Computed values

When delafossite ScCuO2 (space group R-3m) is calculated with DFT (LDA), the V/N is 12.2 A^3/atom. As measured, it has a volume of 12.75 Å³/atom (diffraction).
We ran DD-r2SCANH on rhombohedral Mg2CdZn2O5 (space group R-3m) and found that its calculated band gap E_g is 4.03 eV.